C3H4CuN3S (P21/c): theory against experiment

Volume. Calculations give 9.78 Å³/atom with r2SCAN+rVV10. Experiment gives 10.38 Å³/atom (296 K, diffraction).